Simulation summary

| compound | symmetry | system | method | remark | ω<sub>max</sub>(Γ) [cm⁻¹] | measured |
|---|---|---|---|---|---|---|
| TaWMoS<sub>6</sub> | - | sheet, isotropic in-plane strain of -1.2% | GGA-PBEsol | without LO-TO splitting | 434 | - |
| MoZrSe<sub>4</sub> | No. 187 | (0001)-plane biaxial strain: -1% | rev-vdW-DF2 | without LO-TO splitting | 323 | - |
| In<sub>3</sub>NP<sub>2</sub> | No. 156 | - | r²SCAN | without LO-TO splitting | 503 | - |
| SiGe | No. 44 | (100) biaxial strain, ε<sub>∥</sub> = -2.25%, ε<sub>⊥</sub> = 0 | Tersoff (force field) | without LO-TO splitting | 553 | Si0.5Ge0.5 (diamond-type random alloy, Fd-3m): highest zone-centre phonon 490 cm⁻¹ (film, 300 K, Raman scattering) |
| ZrGeSi<sub>2</sub>O<sub>8</sub> | No. 35 | - | MACE-MPA-0 (machine-learned potential) | without LO-TO splitting | 870 | - |
| MgZn2S2Se | Imm2 | - | PET-MAD-S 1.6 (machine-learned potential) | without LO-TO splitting | 348 | - |
| alpha-germanium telluride | No. 160 | (0001)-plane biaxial strain: -0.75% | GGA-PBEsol | without LO-TO splitting | 127 | unstrained GeTe (rhombohedral, R3m): highest zone-centre phonon 122 cm⁻¹ (A1 mode, Raman) |
| MgZn<sub>3</sub>Se<sub>4</sub> | No. 8 | - | MACE-MPA-0 (machine-learned potential) | without LO-TO splitting | 278 | - |
| FeMnPtNi | No. 10 | - | SevenNet-0 (machine-learned potential) | not the ground state; without LO-TO splitting | 265 | - |
| beta-Ti<sub>3</sub>Au | - | (001)-plane biaxial strain: +1.6% | GGA-PBEsol | without LO-TO splitting | 312 | - |
| CdZnTe2 | P-4m2 | - | GGA-PBE | without LO-TO splitting | 159 | - |
| Cd<sub>3</sub>Mg<sub>3</sub>S<sub>5</sub>Se | No. 8 | - | PET-OMat-S (machine-learned potential) | without LO-TO splitting | 348 | - |
| α-tin | No. 227 | - | GGA-PBE | without LO-TO splitting | 174 | Sn (diamond cubic (alpha-Sn), Fd-3m): highest zone-centre phonon 198 cm⁻¹ (film, 300 K, Raman spectroscopy) |
| tungsten disulfide | No. 194 | - | optB88-vdW | without LO-TO splitting | 426 | highest zone-centre phonon 438.3 cm⁻¹ (powder, 300 K, infrared reflectance) |
| GaAl<sub>5</sub>P<sub>3</sub>As<sub>3</sub> | No. 8 | - | PET-MAD-S 1.6 (machine-learned potential) | without LO-TO splitting | 429 | - |
| cobalt monoboride | No. 63 | uniaxially strained by +1.2% along [100] | PET-OMat-S (machine-learned potential) | without LO-TO splitting | 690 | - |
| β-NiZn | No. 221 | uniaxially strained by -1.2% along [001] | MACE-MPA-0 (machine-learned potential) | without LO-TO splitting | 216 | - |
| 1T-titanium diselenide | - | (0001) biaxial strain, ε<sub>∥</sub> = +1.5%, ε<sub>⊥</sub> = 0 | DFT-LDA | without LO-TO splitting | 303 | - |
| CuPt-ordered InGaSb<sub>2</sub> | - | - | GGA-PBEsol | without LO-TO splitting | 205 | - |
| magnesite (magnesium carbonate) | No. 167 | - | GGA-PBE | without LO-TO splitting | 1416 | highest zone-centre phonon 1446 cm⁻¹ (single crystal, Raman) |
| GaAl2P3 | Imm2 | - | PET-MAD-S 1.6 (machine-learned potential) | without LO-TO splitting | 438 | - |
| Zn<sub>2</sub>PCl | No. 115 | constrained to the Ni<sub>2</sub>PCl lattice | BLYP | without LO-TO splitting | 430 | - |
| ZrTiN<sub>2</sub> | No. 187 | (0001)-plane biaxial strain: +1.5% | PET-MAD-S 1.6 (machine-learned potential) | without LO-TO splitting | 663 | - |
| AuInO<sub>2</sub> | No. 166 | - | r²SCAN | without LO-TO splitting | 644 | - |
| half-Heusler TiCoAs | - | - | PET-OMat-S (machine-learned potential) | without LO-TO splitting | 274 | - |
| 2H-gallium arsenide | - | uniaxially strained by -0.8% along [1-100] | Tersoff (force field) | without LO-TO splitting | 351 | GaAs (P63mc): highest zone-centre phonon 267 cm⁻¹ (nanostructure, Raman scattering at room temperature) |
| W4Pt3 | I4mm | - | PET-OMat-S (machine-learned potential) | without LO-TO splitting | 211 | - |
| defect chalcopyrite mercury gallium selenide | - | uniaxially strained by +0.75% along [001] | GGA-PBEsol | without LO-TO splitting | 254 | - |
| cesium dihydrogen phosphate | No. 11 | uniaxially strained by -1.5% along [001] | GGA-PBEsol | without LO-TO splitting | 2518 | unstrained CsH2PO4 (P21): highest zone-centre phonon 2680 cm⁻¹ (80 K, Raman) |
| CsBaClBr<sub>2</sub> | No. 123 | - | DFT-LDA | without LO-TO splitting | 248 | - |
| NbMo | No. 65 | (100) biaxial strain, ε<sub>∥</sub> = +3%, ε<sub>⊥</sub> = 0 | r²SCAN | without LO-TO splitting | 208 | - |
| cubic Laves phase ZrV<sub>2</sub> | - | (001)-plane biaxial strain: -2.4% | r²SCAN | without LO-TO splitting | 238 | - |